Computed values

Task: estimate the DFT (PBE) result for La2Au2GeIn in P3m1.
Answer: formation energy -0.76 eV/atom

Q: What does DFT (r2SCAN) give for Ca1 Co1 O6 Sn2 in C2/c?
A: The net magnetization is 0.30 μ_B/atom.

Q: What does WC give for Co2NiCu in R3m?
A: The net magnetization is 0.91 μ_B/atom.

Task: estimate the DFT-LDA result for Ga1 N1 in P-6m2.
Answer: elastic modulus C33 37.63 GPa, elastic modulus C44 19.02 GPa and ν (Hill average) 0.300
In the lab, Ga1 N1 (P63mc) shows a Poisson's ratio of 0.18 (single crystal, 298 K).

Task: estimate the GLLB-SC result for ordered Ga1.5Al0.5O3 in Cm (+2% uniaxial strain parallel to [010]).
Answer: calculated electronic band gap 5.15 eV
When Ga1.5Al0.5O3 (alloy, monoclinic beta, C2/m) is measured, the band gap is 5.15 eV (film, XPS energy loss onset).

Q: What does rigid-ion Morse (force field) give for 3R-CuAlO2 (+0.8% (0001) biaxial strain)?
A: The E_strained − E_unstrained is 1.497 meV per atom and the mean in-plane normal stress in the tension-positive convention is 2.995 GPa.

Q: What does DFT (PBEsol) give for As1 H1 Li4 in I4_1/a (-2.25% uniaxial strain parallel to [001])?
A: The harmonic average of the effective mass of holes over crystal directions is 1.010 m_0, the E_strained − E_unstrained is 1.435 meV per atom and the uniaxial stress (tension positive) is -1.375 GPa.

Task: estimate the DFT (PBE) result for Cu1 O1 in P4_2/mmc.
Answer: DOS within ~0.2 eV of EF 0.554 states/eV per atom and Fermi-surface average of vF 2.984 10⁵ m/s